Crystal  Space group  System  experiment  Functional  Remark  Result
zirconium vanadium boride (ZrVB4)  Immm  -  -  r2SCAN  -  E_f -0.81 eV atom⁻¹
zirconium(IV) oxide (ZrO2)  Pca21  (010)-plane biaxial strain: +1%  unstrained ZrO2 (phase not stated): refractive index 2.19 (average index)  HSE06+BSE  -  index of refraction n at a wavelength of 589 nm accounting for electron-hole attraction 2.343
Sr2BN2Cl  R-3m  on the lattice of Sr2BN2Br  -  r2SCAN  -  average nearest-neighbor distance 2.061 Å; ⟨dNN⟩ (Cl site, 6-fold coordination) 3.254 Å
Sr2In2O2Te3  C2/m  on the lattice of Sr2Bi2O2Te3  -  HISS  -  theoretical min. direct gap 1.490 eV
Al5N2P3  R3m  -1.6% axial strain in the [11-20] direction  -  HISS  -  mean atomic volume 15.8 Å³/atom
Mg3Cd4S5Se2  R3m  at the lattice parameters of Mg3Zn4S5Se2  -  r2SCAN  -  average nearest-neighbor distance 2.391 Å; ⟨dNN⟩ (Cd site, 4-fold coordination) 2.437 Å
Pb2Sn2SeTe3  R3m  (0001)-plane biaxial strain: -1%  -  PBEsol0  -  theoretical bandgap energy 0.95 eV
Y2CoAl3  Cm  -  -  HSE06  -  mean atomic volume 19.8 Å³/atom
Ba2TiPbO6  Fm-3m  -  -  PBEsol  -  theoretical bandgap energy 1.62 eV
Nb2PtAu intermetallic  P4/mmm  -  -  HSE06  -  theoretical bandgap energy 0.00 eV
beryllium zinc sulfide (BeZnS2)  R3m  (0001)-plane biaxial strain: -0.8%  -  MS2  -  theoretical min. direct gap 3.741 eV
TaW2CN2  C2  external pressure of 5 GPa  -  PET-OMat-S (machine-learned potential)  -  mean atomic volume 10.5 Å³/atom
niobium vanadium fluoride (NbVF6)  I4/mmm  ε = +1% along [110], all other strain components zero  -  PBEsol  -  average nearest-neighbor distance 1.987 Å; smallest first-neighbour distance of niobium 1.984 Å; maximum first-shell bond length around niobium 2.020 Å
SO2Cl2  Fdd2  at 2 GPa  -  HSE06+D3  doubtful: it relaxed to a cell whose proportions differ from the given one's by over 8%  mean atomic volume 19.1 Å³/atom
MgZn2As2  P-3m1  -  -  PBEsol  -  C44 24.03 GPa; ν_VRH 0.291; longitudinal sound velocity vl (polycrystalline) 4.554 km s⁻¹; polycrystalline transverse sound velocity 2.473 km s⁻¹; Debye temperature (elastic) 309.3 K
PbZnHg2S4  I-42m  -  -  PET-MAD-S 1.6 (machine-learned potential)  -  E_f -0.46 eV atom⁻¹
MgIn5O8  F-43m  -  -  HSE06  -  mean atomic volume 13.5 Å³/atom
Tl4SbAsBi2  I-4  -  -  HSE06  -  theoretical bandgap energy 0.00 eV
hafnium titanium sulfide (Hf2TiS6)  P-3m1  (0001)-plane biaxial strain: +1%  -  HSE06+D3  -  theoretical bandgap energy 1.39 eV
monoclinic Ba2BiTaO6  -  (100)-plane biaxial strain: +2%  Ba2BiTaO6 (R-3): band gap 3.2 eV (film, 40 nm, optical absorption)  DD-RSH-CAM  -  theoretical bandgap energy 4.22 eV
cesium lithium tin bromide (CsLiSnBr6)  P312  -  -  MACE-MPA-0+D3(BJ) (machine-learned potential)  -  incompressibility 11 GPa
VCrNi8 intermetallic  P4/m  under biaxial strain of +2.4% in the (001) plane, other dimensions fixed  -  PBEsol  -  theoretical bandgap energy 0.00 eV
gold bismuth telluride (AuBiTe2)  R-3m  at the lattice parameters of InBiTe2  -  PBEsol  -  theoretical bandgap energy 0.00 eV
CGe2Pb3Si2  Cm  -  -  r2SCAN  -  density 7.026 g/cm3; average nearest-neighbor distance 2.263 Å; unit-cell edge length a 8.216 Å; lattice constant b 8.322 Å; unit cell dimension c 7.037 Å; lattice angle β of the conventional cell 124.9 °
lithium azide (LiN3)  R-3m  -  -  r2SCAN+D4  doubtful  harmonic mean of the directional hole effective masses 1.921 m0
Sn2V2CGe3  Pmm2  at the lattice parameters of Sn2Si2CGe3  -  AM05  -  N(E) within ~0.2 eV of EF 0.788 states/eV per atom; electron spin polarization in an energy window around EF 20.96 %; largest local magnetic moment (spin contribution) 0.625 μB
CuAgCdGeS2Te2  C2  at the lattice parameters of CuAgCdSiS2Te2  -  r2SCAN  -  softest optical mode frequency at q = 0 (negative if unstable) 21.86 cm⁻¹
TiAl3-type Pd3In  -  (110)-plane biaxial strain: -1%  -  HSE06  -  N(E) within ~0.2 eV of EF 0.268 states/eV per atom; average vF 9.505 10⁵ m/s; elastic strain energy 1.919 meV atom⁻¹; ⟨σ∥⟩ (tension positive) -1.897 GPa
strontium calcium manganese germanide (SrCaMn4Ge4)  Cmmm  -  -  PBEsol+DMFT  -  largest persistent d-electron local moment in the paramagnet 3.389 μB; maximum equal-time d-shell moment 3.567 μB
zirconium gallium oxide (Zr2GaO)  Cm  -  -  MACE-MPA-0 (machine-learned potential)  doubtful: it relaxed to a cell whose proportions differ from the given one's by over 8%  highest Gamma-point phonon wavenumber of the calculated cell 370.1 cm⁻¹
zirconium molybdenum germanide (ZrMo3Ge2)  I4mm  -  -  PBEsol  -  mean atomic volume 16.5 Å³/atom
niobium germanide (Nb7Ge)  Pm-3  -  -  r2SCAN  -  ν_VRH 0.324; longitudinal sound velocity vl (polycrystalline) 5.676 km s⁻¹; polycrystalline transverse sound velocity 2.899 km s⁻¹; Debye temperature (elastic) 370.8 K